formula; symmetry; case; theory; remark; volume [A^3/atom]; experiment
PdCoTe4; P2/m; -2.4% biaxial strain parallel to (001); PET-OMat-S (machine-learned potential); -; 24; -
WZr2Ge6; C222; -; GGA-PBE; -; 17; -
PdAuSn8; C222; -; GGA-PBEsol; -; 24; -
PtTiSi2; Pmma; -; r²SCAN; -; 15; -
InCuO2; P4mm; -; DFT-LDA; -; 11; InCuO2 (R-3m): volume = 13.60 Å³/atom (diffraction)
1T-TiTe2; P-3m1; -; r²SCAN+rVV10; -; 27; volume = 26.76 Å³/atom (diffraction)
Cr2Mo2CN3; P3m1; +0.5% biaxial strain parallel to (10-10); PET-OMat-S (machine-learned potential); -; 9; -
Li3As; P63/mmc; -; GGA-PBEsol; -; 16; volume = 16.27 Å³/atom (diffraction)
Ta2Co3Si; P63/mmc; -; GGA-PBE; -; 13; -
Hf2Si2Ge3C; Fmm2; -; GGA-PBE; -; 19; -
Ta2NbSi6; C222; -1.5% biaxial strain in the (001) plane; GGA-PBE; -; 14; -
TaVSiN; R3m; at 1.5 GPa; GGA-PBEsol; -; 12; -
MgCdSTe; R3m; +1% biaxial strain parallel to (10-10); PET-MAD-S 1.6 (machine-learned potential); -; 29; -
ordered Si0.5Ge0.5; R3m; -0.5% biaxial strain parallel to (0001); GGA-PBEsol; -; 21; -
Bi2O2Se; I4/mmm; -0.8% biaxial strain parallel to (110); GGA-PBEsol; -; 18; unstrained Bi2O2Se (I4/mmm): volume = 18.49 Å³/atom (diffraction)
Sc5Al3N8; P3m1; -; GGA-PBEsol; -; 12; -
Al4NbTi; F222; -; PET-OMat-S (machine-learned potential); -; 17; -
AuTe2I; Pmma; -1.5% biaxial strain parallel to (010); GGA-PBEsol; -; 29; unstrained AuTe2I (Pmma): volume = 30.24 Å³/atom (diffraction)
Sn2S2SeTe; P3m1; under uniaxial strain of -1% in the [0001] direction; PBE+D3(BJ); -; 25; -
Ni4N; P-43m; +1% biaxial strain parallel to (001); GGA-PBE; -; 11; -
AuNiMn2Sb2; R3m; at 2 GPa; GGA-PBEsol; -; 18; -
HAlO2; Pmn21; -; GGA-PBEsol; -; 7; volume = 7.05 Å³/atom (diffraction)
OsLiO3; R-3c; -; PET-MAD-S 1.6 (machine-learned potential); -; 10; -
GaB5N6; P-62m; -; r²SCAN+D3(BJ); -; 10; -
ordered PbS0.5Se0.5; R-3m; +1% biaxial strain parallel to (11-20); PET-OMAD-S (machine-learned potential); -; 27; -
zircon-type HfSiO4; -; -; r²SCAN+SOC; -; 11; volume = 10.73 Å³/atom (diffraction)
orthorhombic perovskite CrLaO3; -; -; SevenNet-l3i5 (machine-learned potential); not the ground state; 12; volume = 11.76 Å³/atom (293 K, diffraction)
spinel Al2MgS4; -; -; MACE-MPA-0 (machine-learned potential); -; 19; Al2MgS4 (Pnma): volume = 19.10 Å³/atom (diffraction)
ZnSnO2; P4mm; at 0.5 GPa; PBE+D3(BJ); -; 17; -
Ti3NbO8; P2/m; +0.5% biaxial strain parallel to (010); SevenNet-l3i5 (machine-learned potential); -; 11; -
NiAs-type NbS; P63/mmc; -; SevenNet-0 (machine-learned potential); -; 16; volume = 15.42 Å³/atom (diffraction)
Cr2YLaO6; P4/mmm; -; SevenNet-0 (machine-learned potential); not the ground state; 12; -